Simulation summary

Compound	Space group	Case	Theory	Remark	Electron affinity (EA) [eV]	experiment
zinc-blende Si0.5Ge0.5 (110)	-	hydrogen-terminated film, 6.0 Å thick	GGA-PBEsol	-	3.26	-
YAlN2	P3m1	(11-20) surface, 5.2 Å film	GGA-PBE	-	2.27	-
InB3P2Sb2 (11-20)	R3m	9.3 Å thick film	optB86b-vdW	-	4.51	-
wurtzite SiC (11-20)	-	hydrogen-terminated film, 10.8 Å thick	GGA-PBEsol	-	2.40	-
β-GaSe	P63/mmc	isolated sheet, 4L	HSE06@PBE	-	3.79	GaSe (phase not stated): electron affinity 3.35 eV
Si3H	P-3m1	sheet, 1 layer	rev-vdW-DF2	-	3.94	-
AsP	-	neutral arsenic on the phosphorus site (site 3 of 3) in a sheet, 36-site supercell	HSE	-	3.70	-
orthorhombic tridymite (SiO2)	C2221	(110) slab, 4.4 Å thick film	HSE06@PBE	-	2.44	SiO2 (amorphous): electron affinity 0.9 eV (298 K)
AlGaMgO4 (11-20)	R3m	7.9 Å thick film	BLYP	-	3.12	-
ordered In0.4Ga0.4Al0.2P (11-20)	R3m	4.0 Å thick film	LDA	-	3.75	-
MoSeTe	P3m1	isolated sheet, 4L	optB88-vdW	doubtful: the k-points may have missed a band edge, or a crossing of bands	4.25	-
ordered SnTe0.25S0.75Se	P3m1	isolated sheet, 2L	r²SCAN+D3(BJ)	doubtful	5.26	-
2H-WTe2	P63/mmc	isolated sheet, 4L	r²SCAN+rVV10	-	3.77	-
Al2O3 (11-20)	R3m	4.5 Å thick film	LDA	-	3.89	Al2O3 (phase not stated): electron affinity 1.92 eV
ordered ZnS0.5Se0.5 (10-10)	P63mc	6.7 Å thick film	LDA	-	3.98	-
ordered GaAs0.5P0.5 (010)	Cm	5.9 Å thick film	rSCAN	-	4.59	-
ordered Sn0.5Ge0.25Si0.25 (11-20)	R3m	hydrogen-terminated film, 6.4 Å thick	optB86b-vdW	-	3.60	-
InGaSeTe	P3m1	sheet, 4 layers	HSE06@PBE	doubtful	4.17	-
γ-CuI (110)	F-43m	10.6 Å thick film	GGA-PBEsol	-	3.11	CuI (F-43m): electron affinity 3 eV
ordered CdS0.5Se0.5 (010)	Pmc21	21.9 Å thick film	HSE06@PBE	-	4.46	-
rutile ZnF2	P42/mnm	(110) surface, 6.8 Å film	PBEsol+D3	-	4.63	-
CdInAlO4 (11-20)	R3m	8.4 Å thick film	PW91	-	4.70	-
PtS2	P-3m1	isolated sheet, 4L	PBE+D3(BJ)	-	4.92	-
SnPtTe4	-	thin (110)-oriented layer, film thickness ~11 Å, {100}-oriented with respect to the parent cubic axes, Zr in place of the outermost Pt	HSE	-	4.73	-
ordered AlP0.25As0.5Sb0.25	-	thin (11-20)-oriented layer, film thickness ~8 Å, plane indexed on the ordered lattice, N replacing the outermost Sb atoms	GGA-PBE	-	3.94	-
beta-GaAlO3	C2/m	(100) surface, 17.9 Å film	GGA-PBE	-	3.97	-
3R-MoSSe	-	isolated sheet, 2L	PBE+D3(BJ)	doubtful	3.58	-
BeZnS2	R3m	(11-20) surface, 7.2 Å film	GGA-PBEsol	-	3.27	-
Sb6SSe4Te4	Cm	sheet, 2 layers	HSE06@PBE	doubtful	4.70	-
sphalerite (ZnS)	-	(110) slab, 9.5 Å thick film	HSE06@PBE	-	3.24	electron affinity 3.8 eV ((110) face, photoemission ionisation energy minus band gap)
α-cristobalite-like CO2 (001)	-	7.1 Å thick film	WC	-	3.72	-
GaAl2NAs2	Imm2	(100) surface, 7.6 Å film	GGA-PBE	-	3.86	-